First-principles data

CeCoGe3 [I4mm], -0.5% uniaxial strain along [100] / r2SCAN / computed energy gap 0.00 eV [expt.: unstrained CeCoGe3 (I4mm): band gap 0 eV (a metal, no gap)]
PdAg4Sn [C2/m] / HSEsol / DOS near E_F (about ±0.2 eV) 0.248 states/eV per atom
rhombohedral BaCa3Ge8 [No. 155] / r2SCAN / lowest Γ-point phonon frequency excluding acoustic modes (imaginary reported as negative) -41.24 cm^-1
tetragonal Pb5SSe2Te2 [No. 107] / CAM-B3LYP+SOC / volume per atom 33.2 Å3/atom
monoclinic Y3ScS6 [No. 8] / r2SCAN+D3(BJ) (remark: doubtful) / CBM effective mass 0.61 m0
tetragonal Al2SSe2 [No. 109] / MACE-MPA-0 (machine-learned potential) / volume per atom 27.8 Å3/atom
tetragonal KRbH2F4 [No. 97] / r2SCAN / lowest Γ-point phonon frequency excluding acoustic modes (imaginary reported as negative) 78.88 cm^-1
tetragonal ZrVZn [No. 129], at 2.5 GPa / PBEsol / DOS near E_F (about ±0.2 eV) 0.941 states/eV per atom